Crystal, Symmetry, measured, Functional, Volume per atom [Å³ per atom]
hexagonal LiYO2, "P63/mmc, no. 194", LiYO2 (P21/c): volume 12.87 Å³/atom (diffraction), DFT-r2SCAN, 15.0